optB86b-vdW run on bcc elemental barium, -1.2% [111] uniaxial strain finished: calculated electronic band gap = 0.00 eV [measured: unstrained Ba (bcc, Im-3m): band gap = 0 eV (a metal, no gap)]
PBE0@PBE run on Si2P2O [Cmc21] finished: calculated electronic band gap = 2.68 eV
HSE06@PBE run on KO3Br [R3m], +1.2% biaxial strain in the (0001) plane finished: calculated electronic band gap = 5.07 eV
MS2 run on LiBaBi [P63/mmc, no. 194], in the unit cell of LiBaSb finished: calculated electronic band gap = 0.58 eV
LDA run on MoCu2Al [F-43m, no. 216] finished: calculated electronic band gap = 0.00 eV
HSE06 run on NaInS2 [R-3m, no. 166] finished: calculated electronic band gap = 2.84 eV [measured: band gap = 2.3 eV]
r2SCAN run on Hf2CO [R3m, no. 160] finished: calculated electronic band gap = 0.00 eV
r2SCAN run on α-elemental tantalum, (001)-plane biaxial strain: +0.75% finished: calculated electronic band gap = 0.00 eV [measured: unstrained Ta (Im-3m): band gap = 0 eV (a metal, no gap)]
GW (G₀W₀@PBEsol) run on NaNbS2 [P63/mmc], -1.5% uniaxial strain along [0001] finished: calculated electronic band gap = 1.00 eV
r2SCAN run on Pd2AuInSn [P3m1, no. 156] finished: calculated electronic band gap = 0.00 eV
HSE06@PBE run on zincblende aluminium arsenide [F-43m, no. 216], +3% [110] uniaxial strain finished: calculated electronic band gap = 1.87 eV [measured: unstrained AlAs (F-43m): band gap = 2.16 eV]
RPBE+SOC run on Li3Ga2 [R-3m, no. 166], sheared by +1.8% between the [0001] and [11-20] axes finished: calculated electronic band gap = 0.00 eV
mBJ run on Li3Sb [Fm-3m], -1.6% uniaxial strain along [110] finished: calculated electronic band gap = 1.15 eV [measured: unstrained Li3Sb (β, Fm-3m): band gap = 1.25 eV]
PW91 run on Ta3Ag [Pm-3m] finished: calculated electronic band gap = 0.00 eV
HSE06 run on wurtzite BP [P63mc], +2% biaxial strain in the (0001) plane, other dimensions held finished: calculated electronic band gap = 1.98 eV [measured: unstrained BP (F-43m): band gap = 2.0 eV (298 K)]
PBEsol run on InAl2P2As [I-4m2, no. 119] finished: calculated electronic band gap = 1.41 eV
GW (G₀W₀@PBE) run on zinc-blende AlP [F-43m], -1% uniaxial strain along [111] finished: calculated electronic band gap = 2.23 eV [measured: unstrained AlP (F-43m): band gap = 2.45 eV (300 K)]
LAK run on rocksalt strontium monosulfide [Fm-3m, no. 225], +1% axial strain along [001] at fixed cross-section finished: calculated electronic band gap = 3.16 eV [measured: unstrained SrS (Fm-3m): band gap = 4.1 eV (298 K)]
HSEsol run on GaBPSb [P3m1, no. 156] finished: calculated electronic band gap = 1.26 eV
WC run on zincblende zinc monoxide, +2.4% biaxial strain parallel to (001), zero out-of-plane strain finished: calculated electronic band gap = 0.49 eV [measured: unstrained ZnO (zinc blende, F-43m): band gap = 3.27 eV]
PBE run on hcp elemental magnesium [P63/mmc, no. 194], (0001)-plane biaxial strain: -3% finished: calculated electronic band gap = 0.00 eV [measured: unstrained Mg (P63/mmc): band gap = 0 eV (a metal, no gap)]
PBE0@PBE run on fluorite-type mercury difluoride, under 6 GPa pressure finished: calculated electronic band gap = 3.73 eV
r2SCAN run on PtRu2 [P-3m1, no. 164] finished: calculated electronic band gap = 0.00 eV
PBEsol run on C15 HfW2 [Fd-3m, no. 227], -1% [111] uniaxial strain finished: calculated electronic band gap = 0.00 eV